Calculated properties

hybrid DFT (HSE06) run on stannite Cu2ZnGeS4 [I-42m], +1.6% strain applied along the [001] axis (remark: without LO-TO splitting) finished: ω_max(Γ) = 387 cm-1
hybrid DFT (HSE06) run on NaHHfF6 [P1] (remark: without LO-TO splitting) finished: ω_max(Γ) = 2216 cm-1
CHGNet 0.3.0 (machine-learned potential) run on CuAgCoBr4 [I-4], -1.5% strain applied along the [110] axis (remark: without LO-TO splitting) finished: ω_max(Γ) = 174 cm-1
r2SCAN+D3(BJ)-ATM run on BaZnO2 [Cmcm] (remark: without LO-TO splitting) finished: ω_max(Γ) = 652 cm-1
PET-OMAD-S (machine-learned potential) run on AgCd2AlTe4 [I-42m], -1.5% isotropic strain within the (001) plane (remark: without LO-TO splitting) finished: ω_max(Γ) = 300 cm-1
DFT (r2SCAN) run on Al4P3Bi [R3m] (remark: without LO-TO splitting) finished: ω_max(Γ) = 435 cm-1
DFT (r2SCAN) run on In2Ga3As4P [I-4m2] (remark: without LO-TO splitting) finished: ω_max(Γ) = 333 cm-1
rev-vdW-DF2 run on r-BN [R3m], +2% strain applied along the [11-20] axis (remark: without LO-TO splitting) finished: ω_max(Γ) = 1321 cm-1; vs experiment: unstrained BN (rhombohedral, ABC stacking, R3m): highest zone-centre phonon = 1366 cm⁻¹ (powder, Raman spectroscopy)
DFT (PBEsol) run on In7N2P4As [R3m], -0.75% strain applied along the [11-20] axis (remark: without LO-TO splitting) finished: ω_max(Γ) = 500 cm-1
PET-MAD-S 1.6 (machine-learned potential) run on BaScSiF [P4/nmm] (remark: without LO-TO splitting) finished: ω_max(Γ) = 304 cm-1
DFT (PBEsol) run on Ba3PCl3 [Pm-3m] (remark: without LO-TO splitting) finished: ω_max(Γ) = 164 cm-1
DFT (PBEsol) run on Li2TlPO4 [I-42m] (remark: without LO-TO splitting) finished: ω_max(Γ) = 960 cm-1